DFT results

Calculations on a (110)-oriented surface of B2 iron rhodium in Pm-3m, no. 221 (film 6.4 angstroms in thickness) with DFT (PBE) yield a mean distance to the nearest neighbour of 2.566 Å, a distance between the film's outermost nuclei of 4.324 Å and a shortest distance between two atoms of 2.524 Å.

With DFT (r2SCAN), we obtain for a (10-11)-oriented surface of aluminium in R-3m, no. 166 (film 17.5 angstroms in thickness) a work function of 4.25 eV. Measurements on Al (phase not stated) find a work function of 4.28 eV (electrode, literature value used for barrier calculation).

Calculations on In2N5Sc3 in C2/m, no. 12 with PET-OMat-S (machine-learned potential) (remark: without LO-TO splitting) yield a highest zone-center phonon frequency of 558 cm-1.

With DFT (r2SCAN), we obtain for a (111)-oriented surface of cubic barium dichloride (film 4.3 angstroms in thickness) a surface energy of 0.23 J/m2.

With DFT (PBE), we obtain for a (0001)-oriented surface of beta-trisilicon tetranitride (film 7.3 angstroms in thickness) a theoretical band gap of 1.95 eV. Experimentally, bulk Si3N4 (γ, spinel, Fd-3m) has a band gap of 5.05 eV (direct).

With DFT (r2SCAN), we obtain for a neutral In-on-As antisite (site 5 of 5) in In3Ga2As5 in Cm (30-atom cell) a mean outward shift of the defect site's first shell of neighbours of 0.108 Å and a largest shift of a host atom of 0.127 Å.

With PET-OMAD-S (machine-learned potential), we obtain for a (11-20)-oriented surface of Be2Cd2HgTe5 in R3m, no. 160 (film 4.3 angstroms in thickness) a surface energy of 0.18 J/m2.

Calculations on a neutral vacant K site (Vac_K) in K2NbO6Ta in P4/mmm, no. 123 (simulation box of 40 atoms) with DFT (PBE) (remark: doubtful: the moment doesn't fit the electron count, so bands are partly filled on this k-mesh) yield a net spin moment of the cell of 0.629 μB and a largest spin moment on one atom of 0.034 μB.

Calculations on Al3As2In3P3Sb in Pm, no. 6 with DFT (r2SCAN) yield a volume of 25.1 Å³/atom.

Calculations on the (100) surface of GaAl4P5 in Imm2 (5.8 Å film) with DFT (r2SCAN) yield a surface energy of 1.08 J/m2.

Calculations on a two-dimensional crystal of CdO3P with DFT (r2SCAN) yield an ionization energy of 7.84 eV.

With DFT (PBE), we obtain for Mg2ZnSi3N6 in P31m a mean electron effective mass of 0.27 m_e.

With DFT (PBE), we obtain for FePtAs in P-62m a formation energy of 0.02 eV/atom.

Calculations on a (10-10)-oriented surface of Ca2F6Pb in P-3m1, no. 164 (film 10.4 angstroms in thickness) with DFT (PBE) yield an electron affinity of 2.13 eV.

With PBE+D3(BJ), we obtain for a two-dimensional crystal of SSeV in P63mc, no. 186 (layer count 1) a net magnetic moment of 0.32 μB/atom.

Calculations on a (11-20)-oriented surface of MgO2Zn in R-3m, no. 166 (film 9.1 angstroms in thickness) with hybrid DFT (HSE06) yield an ionization energy of 5.88 eV.

With DFT (r2SCAN), we obtain for a (100)-oriented surface of Au4IN in I-4m2, no. 119 (film 7.2 angstroms in thickness) a surface energy of -0.11 J/m2.

With DFT (PBEsol), we obtain for As4Ga3In2P in R3m, no. 160 a bulk modulus of 65 GPa.

Calculations on a neutral vacant In site (Vac_In) in NaCl-type indium monophosphide (simulation box of 32 atoms) with DFT (LDA) (remark: doubtful) yield a density of states within about 0.4 eV of the Fermi level of 0.532 states/eV per atom.

Calculations on a (10-10)-oriented surface of Hg2Na in P6/mmm, no. 191 (film 13.5 angstroms in thickness) with revPBE yield a work function of 2.93 eV.

With DFT (PBE), we obtain for a substitutional Pb impurity at the Al site (Pb_Al) (site 5 of 8) in Al8N5P3 in P3m1, no. 156 (4.17% Pb substitution) a lattice constant a of 3.427 Å, a lattice constant c of 22.25 Å, a mean distance from the doped site to its 4 nearest neighbours of 2.587 Å and a change in volume per atom of 1.730 %.

Calculations on the (100) surface of ScNbSi2 in Pmn21 (7.4 Å film) with MS2 (remark: doubtful: it includes the strain energy of another functional's geometry) yield a surface energy of 1.90 J/m2.

With PBE+D3, we obtain for a (11-20)-oriented surface of Ge3Sn in R3m, no. 160 (4.2 Å slab, dangling bonds saturated with H) an ionization energy of 4.99 eV.

Calculations on a neutral vacant Mn site (Vac_Mn) in manganous oxide in R-3m, no. 166 (simulation box of 28 atoms) with AM05 yield a theoretical widest gap near the Fermi level of 0.670 eV and a theoretical gap between filled and empty levels of 0.000 eV. As measured, undoped MnO (Fm-3m) has a band gap of 3.7 eV.

Calculations on a two-dimensional crystal of S3SeSn2 with PBE0@PBE yield an ionization energy of 7.41 eV.

Calculations on a substitutional I impurity at the Se site (I_Se) in marcasite-type iron diselenide in Pnnm, no. 58 (substituted fraction x = 1/16) with DFT (LDA) (remark: doubtful: the moment doesn't fit the electron count, so bands are partly filled on this k-mesh) yield a theoretical gap between filled and empty levels of 0.000 eV.

Calculations on GeHfO8Ti2 in Pm, no. 6 with DFT (PBE) yield a formation energy of -2.74 eV/atom.

Calculations on a (11-20)-oriented surface of Fe3Mn in P-6m2, no. 187 (film 7.3 angstroms in thickness) with DFT (PBEsol) (remark: doubtful) yield a surface energy of 4.10 J/m2.

With PET-OMat-S (machine-learned potential), we obtain for GaScTe2Zr5 in Amm2, no. 38 a formation energy of -0.62 eV/atom.

Calculations on SiGe7 in P-43m with PET-OMat-S (machine-learned potential) yield a transverse speed of sound in a polycrystal of 3.075 km/s and an elastic Debye temperature of 352.9 K.

With HSE06@PBE, we obtain for CsAgCl2 in Cmcm a theoretical band gap of 3.79 eV. In the lab, CsAgCl2 (Cmcm) shows an optical gap of 4.17 eV (powder, UV-vis spectrum).

With DFT (PBE), we obtain for a neutral Cd vacancy (site 2 of 2) in Cd2SnGeO6 in R3 (40-atom cell) (remark: doubtful: the moment doesn't fit the electron count, so bands are partly filled on this k-mesh) a net spin moment of the cell of 1.805 μB and a largest spin moment on one atom of 0.169 μB.